Computed values

Crystal, Symmetry, System, experiment, Functional, Remark, Result
Zn5La, P6/mmm, -, "a = 5.44, c = 4.24 Å (D2d)", PBE, -, density 6.977 g/cm³; mean distance to the nearest neighbour 2.744 Å; lattice constant a 5.462 Å; lattice constant c 4.292 Å; mean distance from the La site to its 18 nearest neighbours 3.366 Å
SnGeO2, Cm, -, -, rev-vdW-DF2, -, electron effective mass 0.34 electron masses
Zn7CuC2, P4/mmm, -, -, r2SCAN, -, calculated band gap 0.00 eV
Ge2ZrTiO8, P2, "(001) biaxial strain, ε = +0.75%", -, rigid-ion Morse (force field), -, "energy relative to the unstrained cell 1.388 meV/atom; mean in-plane stress, positive in tension 2.559 GPa"
Cs6MnSb3, P21/m, -, -, PBE, -, largest spin moment on one atom 3.810 μB
alpha-cristobalite GeO2, P41212, -, GeO2 (P42/mnm): volume 9.21 Å³/atom (diffraction), MACE-MPA-0 (machine-learned potential), -, volume 16.1 Å³ per atom
Al4Se3S, P3m1, at the lattice parameters of Ga4Se3S, -, PBE+D3(BJ), -, mean distance to the nearest neighbour 2.427 Å; mean distance from the Al site to its 4 nearest neighbours 2.459 Å
NbMnP2, P-3m1, 4.5 GPa, -, WC, -, density of states within about 0.2 eV of the Fermi level 0.550 states/eV per atom; mean Fermi velocity 3.175 10⁵ m/s; spin polarisation near the Fermi level -9.13 %; largest spin moment on one atom 1.935 μB
AlVHf3Si3, Pm, +3.6% uniaxial deformation along [010], -, PBEsol, -, lattice constant a 5.178 Å; lattice constant b 3.854 Å; lattice constant c 6.600 Å; density 8.798 g/cm³; mean distance to the nearest neighbour 2.567 Å; shortest distance from V to its first shell of neighbours 2.573 Å
GeSe (germanium selenide), P63/mmc, -, -, SCAN, -, density of states within about 0.2 eV of the Fermi level 0.132 states/eV per atom
trigonal tellurium, -, "(0001) biaxial strain, ε = -1%", unstrained Te (P3121): electron mass 0.08 m_e (density-of-states), r2SCAN, -, electron effective mass 0.08 electron masses
zinc-blende ZnSe, -, "(111) biaxial strain, ε = +2%", "unstrained ZnSe (zinc blende, F-43m): highest zone-centre phonon 205 cm⁻¹ (powder, 300 K, Raman scattering)", PBE, without LO-TO splitting, highest zone-center phonon 192 cm⁻¹